Calculated properties

SiNb2N3 [P-3m1] by PBE -> unit-cell parameter a 2.857 angstrom, cell length c 8.329 angstrom, density ρ 7.216 g/cc, mean nearest-neighbour (NN) spacing 2.062 angstrom, shortest interatomic distance 1.939 angstrom
NaCl-type BaS by PBEsol -> calculated electronic band gap 2.03 eV; vs experiment: band gap = 3.8 eV (rock salt, indirect)
MnKS2 [C2/c, #15], (001) facet, t_film = 9.7 Å by PBE (remark: doubtful) -> net spin moment 0.50 μB per atom
ZnMg3F8 [C2/m, #12] by PBEsol -> heat of formation -3.25 eV per atom
w-BN [P63mc], (10-10) surface, 6.6 Å film by PBE (remark: doubtful: it includes the strain energy of another functional's geometry) -> surface energy σ -0.56 J/m^2
MoVNb2O6 [R3, #146] by PBE -> DOS near EF (about ±0.4 eV) 0.409 states/eV per atom, spin polarization around the Fermi energy -18.49 %, largest local magnetic moment (spin contribution) 1.714 μB
YSc3B8 [P6/mmm], neutral Sc vacancy, 24-atom cell, from the pure elements by LDA (remark: doubtful: it includes the strain energy of another functional's geometry) -> formation energy E_f 5.75 eV
CoMoTa2 [Fm-3m, #225], (110) facet, t_film = 4.4 Å by PBE (remark: doubtful: it includes the strain energy of another functional's geometry) -> surface energy σ 2.61 J/m^2
CuInW2O8 [C2/c] by PET-MAD-S 1.6 (machine-learned potential) -> atomic volume 11.6 Å³/atom; vs experiment: volume = 11.68 Å³/atom (diffraction)
HgGeBr6, freestanding sheet by LDA -> conduction band minimum below the vacuum level 5.66 eV
Pd5Cu2 [C2/m], (100) surface, 10.9 Å film by PBE -> DOS near EF (about ±0.2 eV) 1.340 states/eV per atom
Si2GeSn [P-6m2] by LDA (remark: doubtful) -> DOS near EF (about ±0.4 eV) 0.117 states/eV per atom